First-principles data

When La3Si2 (space group P4/mbm) is calculated with SCAN, the cell parameter a is 7.935 Å and the c-axis lattice parameter is 4.456 Å. As measured, La3Si2 (P4/mbm) has a = 7.87, c = 4.5 Å.
When delta-aluminium oxyhydroxide (space group Pmn21) is calculated with DFT (PBEsol), the cell parameter a is 2.841 Å, the lattice constant b is 4.198 Å and the c-axis lattice parameter is 4.709 Å. As measured, AlO(OH) (Pmn21) has a = 2.83 Å (single crystal, 295 K, single-crystal X-ray diffraction, on the paper's own axes).
When YNiSi3 (space group Cmmm) is calculated with r²SCAN+D3, the cell parameter a is 3.901 Å, the lattice constant b is 20.858 Å and the c-axis lattice parameter is 3.931 Å. In the lab, it shows a = 3.93, b = 21.021, c = 3.96 Å (single crystal, single-crystal X-ray diffraction, on the paper's own axes).
When α-strontium aluminate is calculated with BLYP, the cell parameter a is 5.245 Å, the lattice constant b is 8.999 Å, the c-axis lattice parameter is 8.621 Å and the unit-cell angle β is 93.54 degrees. Measurements on it find a = 8.444, b = 8.822, c = 5.16 Å (298 K, powder diffraction, on the paper's own axes).
When pyrite-type osmium disulfide is calculated with revTPSS, the cell parameter a is 5.628 Å. In the lab, it shows a = 5.63 Å (C2 (pyrite type), diffraction).
When La3Te4 (space group I-43d) is calculated with AM05, the cell parameter a is 9.537 Å. In the lab, La3Te4 (I-43d) shows a = 9.634 Å (Th3P4 type).
When InBr3 (indium(III) bromide) (space group C2/m) is calculated with HSE06+D3, the cell parameter a is 6.680 Å, the lattice constant b is 11.563 Å, the c-axis lattice parameter is 6.607 Å and the unit-cell angle β is 108.68 degrees. When it is measured, a = 6.646, b = 11.641, c = 6.633 Å (diffraction, on the paper's own axes).
We ran r²SCAN0 on Sn2Na3ClF6 (space group R-3c) and found that its cell parameter a is 5.696 Å and its c-axis lattice parameter is 42.955 Å. In the lab, it shows a = 5.741, c = 43.503 Å (296 K, X-ray diffraction).
We ran vdW-DF-cx on TlBiS2 (thallium bismuth sulfide) (space group R-3m) and found that its cell parameter a is 4.090 Å and its c-axis lattice parameter is 21.933 Å. In experiments on it, a = 4.104, c = 21.93 Å (X-ray diffraction).
We ran revPBE+D3 on Cu2SnS3 (dicopper tin trisulfide) (space group Cc) and found that its cell parameter a is 6.579 Å, its lattice constant b is 11.391 Å, its c-axis lattice parameter is 6.599 Å and its unit-cell angle β is 109.71 degrees. When it is measured, a = 6.653, b = 11.537, c = 6.665 Å (single crystal, single-crystal X-ray diffraction, on the paper's own axes).
We ran SCAN on alpha-dysprosium(III) sulfide and found that its cell parameter a is 7.267 Å, its lattice constant b is 3.857 Å and its c-axis lattice parameter is 15.123 Å. In the lab, Dy2S3 (Pnma) shows a = 10.624, b = 3.866, c = 10.444 Å (X-ray diffraction, on the paper's own axes).
When TaCl5 (tantalum pentachloride) (space group C2/m) is calculated with SCAN, the cell parameter a is 18.711 Å, the lattice constant b is 17.894 Å, the c-axis lattice parameter is 5.902 Å and the unit-cell angle β is 90.12 degrees.